Computed values

Calculations on NH4F·NH3 (Pca21, No. 29) with HSE06 yield a theoretical E_g^dir of 6.54 eV and a theoretical band gap including spin-orbit coupling of 6.54 eV.

With HSE06, we obtain for EuRuTeO6 (P-31c, No. 163) a theoretical E_g^dir of 0.10 eV.

With HSE06, we obtain for Sr2InGaSe5 (Cmc21, No. 36) a theoretical E_g^dir of 2.09 eV, a theoretical band gap including spin-orbit coupling of 1.91 eV and a theoretical SOC-corrected minimum direct gap of 1.99 eV.

Calculations on Tl2LaBiSe4 (P2/m, No. 10) with r2SCAN+rVV10 yield a theoretical E_g^dir of 1.26 eV and a theoretical band gap including spin-orbit coupling of 0.15 eV.

With HSE06, we obtain for Sc2OBr2 (C2/m) a theoretical E_g^dir of 0.75 eV.

Calculations on Cs5V2S6 (C2/c, No. 15) with r2SCAN+rVV10 yield a theoretical E_g^dir of 0.58 eV.

With r2SCAN+rVV10, we obtain for C2H10CeCl3O3 (P-1) a theoretical E_g^dir of 1.01 eV.

With HSE06, we obtain for Bi2Se2S (Immm) a theoretical E_g^dir of 0.85 eV, a theoretical band gap including spin-orbit coupling of 0.10 eV and a theoretical SOC-corrected minimum direct gap of 0.10 eV.

With HSE06, we obtain for RbNa2LaBr6 (R3) a theoretical E_g^dir of 5.75 eV, a theoretical band gap including spin-orbit coupling of 5.59 eV and a theoretical SOC-corrected minimum direct gap of 5.63 eV.

Calculations on Cd2AuPuO6 (C2/m, No. 12) with r2SCAN+U yield a theoretical E_g^dir of 1.72 eV and a theoretical band gap including spin-orbit coupling of 1.49 eV.

Calculations on vacancy-ordered double perovskite cesium hexachlorozirconate with r2SCAN+rVV10 yield a theoretical E_g^dir of 4.05 eV. Experiment gives Cs2ZrCl6 (Fm-3m) an optical gap of 4.77 eV (nanostructure, UV-visible absorption onset).

Calculations on FrPu2Cl7 (Cmmm) with HSE06 yield a theoretical E_g^dir of 3.55 eV.

With HSE06, we obtain for Ba5Ga4Se10 (Fmm2, No. 42) a theoretical E_g^dir of 2.85 eV and a theoretical band gap including spin-orbit coupling of 2.81 eV.

With HSE06, we obtain for K3Li2ZnF8 (C2/m) a theoretical E_g^dir of 2.56 eV.

Calculations on InU3O10 (P-1, No. 2) with HSE06 yield a theoretical E_g^dir of 2.74 eV.

With HSE06, we obtain for K3U2NpO9 (P-3m1, No. 164) a theoretical E_g^dir of 3.10 eV.